Simulation summary

* GaBNAs [P3m1], on the lattice of AlBNAs: rev-vdW-DF2 density of states within about 0.2 eV of the Fermi energy 0.221 states/eV per atom
* Pb₅STe₄ [I4/mmm, tetragonal]: HSE06 hybrid DFT calculated band gap 0.7 eV
* platinum palladium silicide PtPdSi₂ [Cc, monoclinic]: MACE-MPA-0 (machine-learned potential) lowest optical-branch frequency at the BZ center (negative for an imaginary mode) 45.10 cm⁻¹
* GaAlN2 [P3m1]: DFT (PBE) average electron effective mass 0.23 mₑ
* intermetallic CrAl₂ [P6/mmm, hexagonal]: PET-OMat-S (machine-learned potential) average volume per atom 14 Å³ per atom
* cadmium zinc selenide Cd₄ZnSe₅ [I4̄m2, tetragonal]: r2SCAN meta-GGA average electron effective mass 0.10 mₑ
* In₄TeSeS₂, freestanding sheet, +1% uniaxial strain in its plane, at right angles to a shortest lattice vector: SevenNet-0 (machine-learned potential) energy difference ΔE with respect to the unstrained lattice 0.399 meV atom⁻¹, 2D uniaxial stress σ (positive in tension) 0.358 N/m
* gallium indium nitride GaInN₂ [P3m1, trigonal]: HSE06 hybrid DFT calculated band gap 1.3 eV; vs measured: In0.5Ga0.5N (alloy, wurtzite, P63mc): band gap = 1.75 eV (film, 295 K, optical absorption)
* GeSnO₃ [Pm3̄m, cubic], on the lattice of GeTiO3: vdW-DF-cx isotropic shear modulus μ (Hill approximation) 103.3 GPa, Young's modulus (Voigt–Reuss–Hill average) 276.9 GPa, single-crystal elastic constant C11 540.6 GPa, single-crystal elastic constant C12 163.1 GPa, single-crystal elastic constant C44 67.37 GPa
* B1 AgCl, -3% biaxial strain in the (111) plane: DFT (PBEsol) average volume per atom 20 Å³ per atom; vs measured: unstrained AgCl (Fm-3m): volume = 21.33 Å³/atom (diffraction)
* In₂PAs [P4̄m2, tetragonal], +2% biaxial strain in the (100) plane: GFN1-xTB (tight binding) energy difference ΔE with respect to the unstrained lattice 6.275 meV atom⁻¹, ⟨σ_∥⟩ (tension positive) 1.860 GPa
* intermetallic WMo [Pmm2, orthorhombic], -2.4% uniaxial strain along [010]: DFT (PBEsol) distance from W to its farthest first-shell neighbor 2.748 Å, mean ε_trans 0.793 %
* molybdenum telluride MoTe₂, freestanding sheet: PBE0@PBE calculated band gap 2.3 eV
* HfSiS₄ [I4̄m2, tetragonal], at 5 GPa: BLYP calculated band gap 1.1 eV
* LuZn₃PAs₂ [P6̄m2, hexagonal], -1% uniaxial strain along [0001]: DFT-LDA energy difference ΔE with respect to the unstrained lattice 1.423 meV atom⁻¹, uniaxial normal stress (compression negative) -1.852 GPa
* Ir₄SiGe₃ [R3, rhombohedral]: r2SCAN meta-GGA (remark: without LO-TO splitting) top zone-centre optical mode 289 cm⁻¹